First-principles data

In2TeSe in P-3m1, 2D slab, 2 layers
functional: r2SCAN+D3(BJ)
directional harmonic mean hole mass ⟨1/mh*⟩⁻¹: 1.693 m₀

Y3Rh2Ag in P4/mmm
functional: DFT-HSE06
calculated bandgap: 0.00 eV

BaCaSb in P4/nmm
functional: vdW-DF3-opt1
mean atomic volume: 35.6 Å3/atom

CaHgO2 in C2/m
functional: DFT-r2SCAN
mean atomic volume: 17.2 Å3/atom

MgZnGa in C2/m, neutral vacancy on the Ga sublattice, 24-atom cell
functional: r2SCAN+SOC
remark: doubtful: a label or description may not fit the structure that was computed
DOS near EF (about ±0.4 eV): 0.283 states/eV per atom

MgCd3Te4 in Cm, substitutional Ga on the Cd site (site 2 of 3), 1 in 12
functional: PBE0
remark: doubtful
calculated widest band gap in the vicinity of the Fermi level: 1.003 eV
total spin magnetic moment of the cell: 0.500 μB
highest spin magnetic moment among all atomic sites: 0.130 μB

YBiO3 in R-3
functional: DFT-HSE06
calculated bandgap: 4.00 eV
measured: YBiO3 (defective fluorite-type cubic, Fm-3m): smallest direct gap 3.6 eV (film, spectroscopic ellipsometry and optical transmission)

RbRuCl6 in R-3m, substitutional F on the Cl site, 1 in 24
functional: DD-r2SCANH
calculated widest band gap in the vicinity of the Fermi level: 1.939 eV
calculated electronic gap between occupied and empty levels: 1.939 eV
total spin magnetic moment of the cell: 0.000 μB
highest spin magnetic moment among all atomic sites: 2.065 μB

CaMg3 in P6_3/mmc
functional: r2SCAN+D4
DOS near EF (about ±0.2 eV): 0.560 states/eV per atom

Nb4Ga2BC in P-31m
functional: BEEF-vdW
remark: doubtful
ΔE_mix vs. P63/mmc Nb2GaC and P63/mmc Nb2GaB: -15.84 meV atom⁻¹

TaWGe(10-10) slab in P-62m, 12.2 Å film
functional: DFT-r2SCAN
work function φ: 4.60 eV

V13Cr3 in Amm2, neutral vacancy on the vanadium sublattice (site 5 of 7), 32-atom cell, Cr-rich
functional: PET-OMat-S (machine-learned potential)
defect formation enthalpy ΔHf: 2.79 eV

LaCrS3 in Pnma, (001) surface, 6.5 Å film
functional: GAM
total magnetic moment per atom: 0.60 μB/atom

Hf3Ti3Ge2Si in P-62m
functional: PET-OMat-S (machine-learned potential)
VRH shear modulus G: 75.90 GPa
modulus of elasticity (Hill average): 192.0 GPa
elastic stiffness coefficient c11: 229.8 GPa
elastic stiffness coefficient c12: 89.50 GPa
elastic stiffness coefficient c13: 96.26 GPa
elastic stiffness coefficient c33: 200.7 GPa

Sr4O3F2(110) slab in C2/m, 10.2 Å film
functional: HSE12
calculated minimum direct band gap: 3.365 eV

AlB6N7 in C2, In substituting for B (site 3 of 3), 1 in 24
functional: DFT-r2SCAN
lattice parameter a: 8.388 Å
b: 3.785 Å
cell parameter along the c axis: 6.016 Å
avg. dopant–NN distance (4 neighbors): 1.977 Å
relative change in volume per atom: 4.437 %

Ti2PdPt in C2/m
functional: EAM (force field)
transverse elastic wave velocity in the polycrystal: 1.862 km/s
elastic-constant Debye temperature TD: 246.8 K

Nb2WTiC4(11-20) slab in R3m, 7.7 Å film
functional: DFT-PBEsol
work function φ: 4.04 eV

LiLa2TaO6 in R-3, (11-20) surface, 8.5 Å film
functional: DFT-r2SCAN
remark: doubtful: the cells may differ in a second way, such as a distortion that only some of them made, so their differences needn't come from the stated change
E_vac − E_VBM: 6.46 eV

Au2Ag7 in P-62m, substitutional Zn on the Ag site (11-fold site), 1 in 21
functional: DFT-HSE06
energy of substitution: -0.29 eV

Rb2SrSn2Se4 in C2/m, (100) surface, 7.9 Å film
functional: DFT-HSE06
surface energy σ: 0.14 J m⁻²

Mg3Hf2TaN6(100) slab in C2/m, 19.9 Å film
functional: v2-sregTM
DOS near EF (about ±0.2 eV): 0.167 states/eV per atom

CsKSc2Te4 in C2/m
functional: DFT-r2SCAN
mean atomic volume: 34.7 Å3/atom

NbW3Rh4Ni8 in I4/mmm
functional: DFT (LDA)
remark: doubtful: it includes the strain energy of another functional's geometry
ΔE_mix vs. P4/mmm WRhNi2 and P4/mmm NbRhNi2: 2.317 meV atom⁻¹

Ti5CrRh4 in P4/mmm
functional: DFT-r2SCAN
lowest optical-branch frequency at the BZ center (negative for an imaginary mode): 25.78 cm⁻¹

As2Se3 in C2/m, substitutional Mn on the As site (6-fold site), 1 in 12
functional: RS-DDH
remark: doubtful
calculated widest band gap in the vicinity of the Fermi level: 0.365 eV
measured: undoped As2Se3 (amorphous): optical gap 1.76 eV (300 K, liquid quenched)

Fe4Ir, film with its surfaces parallel to the (110) planes, about 9 Å thick ({310} on the underlying cubic axes), with Mn for the outermost Fe
functional: DFT-HSE06
DOS near EF (about ±0.2 eV): 0.359 states/eV per atom
DOS spin polarization near EF: -37.60 %
highest spin magnetic moment among all atomic sites: 4.187 μB

VCdI4, neutral vanadium on the I site (next to 1 Cd and 2 V) in a sheet, 36-atom cell
functional: HSEsol
remark: doubtful
CBM depth below vacuum: 3.79 eV

Ni2GeO4 in Fd-3m, Cr substituting for Ni, 1 in 8
functional: DFT-HSE06
remark: doubtful: the moment doesn't fit the electron count, so bands are partly filled on this k-mesh
calculated widest band gap in the vicinity of the Fermi level: 2.945 eV
calculated electronic gap between occupied and empty levels: 0.000 eV
total spin magnetic moment of the cell: 17.25 μB
highest spin magnetic moment among all atomic sites: 3.241 μB

LaTaO4 in Cmc21, C substituting for O (site 1 of 4), 6.25% C
functional: DFT-HSE06
lattice parameter a: 4.010 Å
b: 14.79 Å
cell parameter along the c axis: 5.613 Å
avg. dopant–NN distance (2 neighbors): 2.130 Å
relative change in volume per atom: 1.326 %

Hf2Mn3Fe(10-10) slab in P6_3/mmc, 4.2 Å film
functional: DFT-r2SCAN
total magnetic moment per atom: 2.01 μB/atom

PdNi4 in C2/m, (100) surface, 3.6 Å film
functional: PBEsol+SOC
surface energy σ: 2.33 J m⁻²